DFT results

| Compound | Symmetry | observed | Theory | Remark | Cell volume per atom [Å3/atom] |
|---|---|---|---|---|---|
| Cs<sub>4</sub>Ge(P<sub>2</sub>Se<sub>6</sub>)<sub>2</sub> | Pca2<sub>1</sub> | volume 32.01 Å³/atom (293 K, diffraction) | AM05 | it relaxed far from the starting structure | 35 |
| AlB2-type uranium diboride | - | volume 11.28 Å³/atom (diffraction) | r2SCAN+rVV10 | - | 11 |
| yttrium dialuminide | Fd-3m | - | r2SCAN+rVV10 | - | 20 |
| potassium antimonide (KSb) | P2<sub>1</sub>/c | volume 37.95 Å³/atom (diffraction) | r2SCAN meta-GGA | - | 39 |
| Na<sub>3</sub>WO<sub>4</sub>Cl | P4/nmm | volume 16.83 Å³/atom (293 K, diffraction) | optB86b-vdW | - | 17 |
| rock-salt CsF | Fm-3m | volume 27.11 Å³/atom (diffraction) | LAK | - | 27 |
| Ni4B3 | Pnma | volume 8.36 Å³/atom (diffraction) | PBE+D3 | - | 8 |
| bismuth oxyiodate | Pca2<sub>1</sub> | volume 14.96 Å³/atom (296 K, diffraction) | DFT (PBE) | - | 16 |
| EuTiO3 | Pm-3m | volume 11.91 Å³/atom (diffraction) | AM05 | - | 12 |
| Th3N4 | R-3m | volume 16.94 Å³/atom (diffraction) | vdW-DF3-opt2 | - | 17 |
| C40 NbSi2 | P6222 | volume 14.60 Å³/atom (diffraction) | LAK | - | 15 |
| C15 LuIr<sub>2</sub> | - | volume 17.25 Å³/atom (diffraction) | MACE-MPA-0 (a learned potential that was trained on PBE), at its own relaxed structure and not DFT's | - | 18 |
| α-FeP4 | P21/c | FeP4 (C2221): volume 14.13 Å³/atom (diffraction) | OFR2 | - | 14 |
| potassium lutetium tungstate | C2/c | volume 12.85 Å³/atom (293 K, diffraction) | revPBE+D3 | - | 13 |
| arsenic triiodide | R-3 | volume 40.19 Å³/atom (diffraction) | vdW-DF2 | - | 45 |
| α-BeCl2 | Ibam | volume 22.58 Å³/atom (diffraction) | PBE0 | - | 29 |
| monoclinic thorium dicarbide | - | volume 14.69 Å³/atom (diffraction) | MACE-MPA-0 (a learned potential that was trained on PBE), at its own relaxed structure and not DFT's | - | 16 |
| C15 HfV<sub>2</sub> | Fd-3m | volume 16.87 Å³/atom (diffraction) | SCAN | - | 16 |
| full-Heusler Ru<sub>2</sub>TiSi | - | - | PET-OMat (a learned potential that was trained on PBE), at its own relaxed structure and not DFT's | - | 13 |
| chalcopyrite copper aluminum ditelluride | - | - | DFT (PBEsol) | - | 27 |
| L21 Pd<sub>2</sub>TiSn | - | - | revPBE+D3 | - | 16 |
| wurtzite BeO | P63mc | volume 6.90 Å³/atom (diffraction) | r2SCAN meta-GGA | - | 7 |
| AlB2-type scandium diboride | - | volume 10.08 Å³/atom (diffraction) | revPBE+D3 | - | 10 |
| cadmium arsenide | I4<sub>1</sub>/acd | volume 25.36 Å³/atom (100 K, diffraction) | DFT-LDA | - | 24 |